Simulation summary

Within DFT (PBE), TiNb$_3$Al$_2$C$_2$ (P$\bar{3}$m1, trigonal) ((0001)-plane biaxial strain: -2%) is found to have a lattice constant a of 3.033 Å, a lattice constant c of 28.25 Å, a density of 5.972 g/cm³, a mean distance to the nearest neighbour of 2.326 Å, a shortest distance from Ti to its first shell of neighbours of 2.096 Å and a longest distance from Ti to its first shell of neighbours of 2.096 Å.
Within DFT (PBEsol), Ti$_4$CoIr$_3$Sb$_4$ (P$\bar{4}$3m, cubic) is found to have a lattice constant a of 6.040 Å, a density of 9.902 g/cm³ and a mean distance to the nearest neighbour of 2.572 Å.
Within DFT (PBEsol), Cd7HgS8 (Cm) (+1% biaxial strain in the (010) plane) is found to have a lattice constant a of 13.60 Å, a lattice constant b of 8.173 Å, a lattice constant c of 7.232 Å, a density of 5.140 g/cm³, a mean distance to the nearest neighbour of 2.532 Å and a shortest distance from Hg to its first shell of neighbours of 2.553 Å.
ordered Ta$_{0.4}$Nb$_{0.6}$As (C2/m, monoclinic) was studied in DFT (r2SCAN), where its lattice constant a equals 12.61 Å, its lattice constant b equals 3.428 Å, its lattice constant c equals 9.404 Å, its density equals 8.958 g/cm³, its mean distance to the nearest neighbour equals 2.596 Å and its β of the conventional cell equals 112.2 °.
As measured, Hg2P3Cl (C2/c) has a = 7.834, b = 8.844 Å (crystal structure refinement, on the paper's own axes). Within DFT (PBEsol), Hg$_2$P$_3$Cl (C2/c, monoclinic) (under uniaxial strain of +0.8% in the [100] direction) is found to have a lattice constant a of 7.920 Å, a lattice constant b of 8.781 Å, a lattice constant c of 7.568 Å, a density of 6.759 g/cm³, a mean distance to the nearest neighbour of 2.415 Å and a shortest distance from Hg to its first shell of neighbours of 2.458 Å.
HfZr$_2$WCl$_{12}$ (R$\bar{3}$m, rhombohedral) was studied in DFT-LDA, where its lattice constant a equals 6.848 Å, its lattice constant c equals 33.45 Å, its density equals 3.558 g/cm³ and its mean distance to the nearest neighbour equals 2.385 Å.
Within rev-vdW-DF2, MoSn$_2$S$_6$ (C2/m, monoclinic) (under uniaxial strain of +1% in the [100] direction) is found to have a lattice constant a of 19.69 Å, a lattice constant b of 3.517 Å, a lattice constant c of 5.593 Å, a density of 4.509 g/cm³, a mean distance to the nearest neighbour of 2.489 Å and a shortest distance from Sn to its first shell of neighbours of 2.561 Å.
Within PBE+D3(BJ), Al2B2N3P (P-6m2) is found to have a lattice constant a of 3.034 Å, a lattice constant c of 12.79 Å, a density of 2.420 g/cm³ and a mean distance to the nearest neighbour of 1.752 Å.
Within PBE+D3(BJ), Ti$_2$CS$_2$ (I4/mmm, tetragonal) (6 GPa) is found to have a lattice constant a of 4.026 Å, a lattice constant c of 9.195 Å, a density of 3.829 g/cm³ and a mean distance to the nearest neighbour of 2.209 Å.
Within rev-vdW-DF2, PbSiSe$_3$ (R3m, rhombohedral) ((0001)-plane biaxial strain: -1.6%) is found to have a lattice constant a of 3.605 Å, a lattice constant c of 33.16 Å, a density of 6.304 g/cm³, a mean distance to the nearest neighbour of 2.618 Å, a shortest distance from Se to its first shell of neighbours of 2.514 Å and a longest distance from Se to its first shell of neighbours of 2.765 Å.
Measurements on ZrO2 (Pca21) find a = 5.26, b = 5.068, c = 5.077 Å (diffraction, on the paper's own axes). Measurements on unstrained ZrO2 (phase not stated) find a density of 5.76 g/cm³. Within DFT (PBE), polar orthorhombic zirconium oxide (under uniaxial strain of -3% in the [010] direction) is found to have a lattice constant a of 5.377 Å, a lattice constant b of 4.950 Å, a lattice constant c of 5.171 Å, a density of 5.948 g/cm³, a mean distance to the nearest neighbour of 2.061 Å and a shortest distance from Zr to its first shell of neighbours of 2.026 Å.
Within DFT (PBE), ordered HgS$_{0.5}$Se$_{0.5}$ (P3m1, trigonal) is found to have a lattice constant a of 4.337 Å, a lattice constant c of 7.104 Å, a density of 7.352 g/cm³, a mean distance to the nearest neighbour of 2.631 Å, a shortest distance from Se to its first shell of neighbours of 2.689 Å and a longest distance from Se to its first shell of neighbours of 2.722 Å.
Within DFT (PBE), CuInSSe (R3m, rhombohedral) is found to have a lattice constant a of 4.023 Å, a lattice constant c of 20.12 Å, a density of 5.113 g/cm³, a mean distance to the nearest neighbour of 2.445 Å, a shortest distance from Se to its first shell of neighbours of 2.663 Å and a longest distance from Se to its first shell of neighbours of 2.674 Å.
Within DFT (PBE), Te$_3$MoO$_{12}$ (R$\bar{3}$, rhombohedral) ((0001)-plane biaxial strain: -0.5%) is found to have a lattice constant a of 10.44 Å, a lattice constant c of 6.449 Å, a density of 5.495 g/cm³, a mean distance to the nearest neighbour of 1.924 Å, a shortest distance from Mo to its first shell of neighbours of 1.905 Å and a longest distance from Mo to its first shell of neighbours of 1.905 Å.
Within DFT-LDA, ZrMoCN (P3m1, trigonal) is found to have a lattice constant a of 2.999 Å, a lattice constant c of 5.511 Å, a density of 8.246 g/cm³ and a mean distance to the nearest neighbour of 2.178 Å.
Within DFT (PBE), ordered AuCl$_{0.5}$Br$_{0.5}$ (I4$_1$md, tetragonal) ((001)-plane biaxial strain: -3.6%) is found to have a lattice constant a of 7.056 Å, a lattice constant c of 9.337 Å, a density of 7.277 g/cm³, a mean distance to the nearest neighbour of 2.356 Å, a shortest distance from Br to its first shell of neighbours of 2.437 Å and a longest distance from Br to its first shell of neighbours of 2.437 Å.
Within DFT (PBEsol), IrCoSi2 (P21) (-1% uniaxial strain along [100]) is found to have a lattice constant a of 4.516 Å, a lattice constant b of 4.608 Å, a lattice constant c of 4.600 Å, a density of 10.66 g/cm³, a mean distance to the nearest neighbour of 2.350 Å and a shortest distance from Co to its first shell of neighbours of 2.328 Å.
AgCuCl$_2$ (P3m1, trigonal) (2 GPa) was studied in DFT (PBE), where its lattice constant a equals 3.825 Å, its lattice constant c equals 6.946 Å, its density equals 4.572 g/cm³, its mean distance to the nearest neighbour equals 2.347 Å, its shortest distance from Cu to its first shell of neighbours equals 2.269 Å and its longest distance from Cu to its first shell of neighbours equals 2.348 Å.
Within DFT (PBE), AlB$_3$N$_4$ (P$\bar{4}$3m, cubic) (under uniaxial strain of +3% in the [111] direction) is found to have a lattice constant a of 3.868 Å, a density of 3.315 g/cm³, a mean distance to the nearest neighbour of 1.643 Å, a shortest distance from Al to its first shell of neighbours of 1.792 Å, a longest distance from Al to its first shell of neighbours of 1.813 Å and a mean transverse strain of -0.408 %.
ordered In$_{1.5}$Ga$_{0.5}$O$_3$ (R3, rhombohedral) ((0001)-plane biaxial strain: -2%) was studied in DFT (PBEsol), where its lattice constant a equals 5.285 Å, its lattice constant c equals 14.52 Å, its density equals 7.236 g/cm³, its mean distance to the nearest neighbour equals 2.032 Å, its shortest distance from In to its first shell of neighbours equals 2.093 Å and its longest distance from In to its first shell of neighbours equals 2.260 Å.
Within DFT (PBEsol), ScYN$_2$ (P$\bar{6}$m2, hexagonal) (5 GPa) is found to have a lattice constant a of 3.814 Å, a lattice constant c of 4.636 Å, a density of 4.602 g/cm³, a mean distance to the nearest neighbour of 2.202 Å and a mean distance from the Sc site to its 5 nearest neighbours of 2.249 Å.
Within DFT (PBE), Pt3PdGeSi3 (Pm) (at 16 GPa) is found to have a lattice constant a of 5.539 Å, a lattice constant b of 3.516 Å, a lattice constant c of 5.937 Å, a density of 12.19 g/cm³, a mean distance to the nearest neighbour of 2.417 Å and a mean distance from the Pd site to its 10 nearest neighbours of 2.627 Å.
Within DFT (r2SCAN), beta-MgPd$_3$ is found to have a lattice constant a of 3.933 Å, a density of 9.380 g/cm³ and a mean distance to the nearest neighbour of 2.781 Å.
Within DFT (PBE), Sc$_2$Co$_5$B$_4$ (Pbam, orthorhombic) is found to have a lattice constant a of 7.999 Å, a lattice constant b of 9.118 Å and a lattice constant c of 2.992 Å.
Within DFT (PBE), RuNiGeSi (P2$_1$/m, monoclinic) is found to have a lattice constant a of 5.598 Å, a lattice constant b of 3.096 Å, a lattice constant c of 6.355 Å, a density of 7.855 g/cm³, a mean distance to the nearest neighbour of 2.388 Å and a β of the conventional cell of 90.87 °.
TiSiC$_2$ (P3m1, trigonal) ((0001)-plane biaxial strain: +1.5%) was studied in DFT (PBEsol), where its lattice constant a equals 3.226 Å, its lattice constant c equals 10.47 Å, its density equals 3.517 g/cm³, its mean distance to the nearest neighbour equals 1.943 Å, its shortest distance from C to its first shell of neighbours equals 1.892 Å and its longest distance from C to its first shell of neighbours equals 2.071 Å.
MgHgZnO3 (Cm) (at 8 GPa) was studied in DFT (PBEsol), where its lattice constant a equals 11.02 Å, its lattice constant b equals 3.236 Å, its lattice constant c equals 4.712 Å, its density equals 7.381 g/cm³, its mean distance to the nearest neighbour equals 1.971 Å and its mean distance from the Hg site to its 4 nearest neighbours equals 2.233 Å.
CsBaNiO$_3$ (Cmce, orthorhombic) was studied in PBE+U, where its lattice constant a equals 5.922 Å, its lattice constant b equals 12.02 Å and its lattice constant c equals 12.98 Å.
Within DFT (PBEsol), Co$_2$PtNi (Cmmm, orthorhombic) is found to have a lattice constant a of 5.047 Å, a lattice constant b of 7.230 Å, a lattice constant c of 2.581 Å, a density of 13.11 g/cm³, a mean distance to the nearest neighbour of 2.523 Å and a shortest distance from Ni to its first shell of neighbours of 2.523 Å.
A two-dimensional crystal of ordered GeS$_{0.5}$Se$_{0.5}$ was studied in DFT (PBEsol), where its lattice constant a equals 3.842 Å, its mean distance to the nearest neighbour equals 2.439 Å, its height between the outermost atoms equals 2.486 Å, its shortest distance from S to its first shell of neighbours equals 2.366 Å and its longest distance from S to its first shell of neighbours equals 2.530 Å.
As measured, YAl3 (P63/mmc) has a = 6.299, c = 4.584 Å (hexagonal, low-temperature). As measured, YAl3 (hexagonal, high-temperature) has a density of 3.6 g/cm³. Within DFT (PBEsol), D019 yttrium trialuminide is found to have a lattice constant a of 6.230 Å, a lattice constant c of 4.565 Å, a density of 3.675 g/cm³ and a mean distance to the nearest neighbour of 2.828 Å.
As measured, ZrTe5 (Cmcm) has a = 3.98, b = 14.5, c = 13.72 Å (orthorhombic Cmcm, earlier experimental structure determination, on the paper's own axes) and a density of 6.102 g/cm³ (X-ray lattice constants). Within PBE+D3(BJ), zirconium pentatelluride (Cmcm, orthorhombic) is found to have a lattice constant a of 3.973 Å, a lattice constant b of 14.31 Å, a lattice constant c of 13.56 Å, a density of 6.285 g/cm³, a mean distance to the nearest neighbour of 2.896 Å and a shortest distance from Te to its first shell of neighbours of 2.796 Å.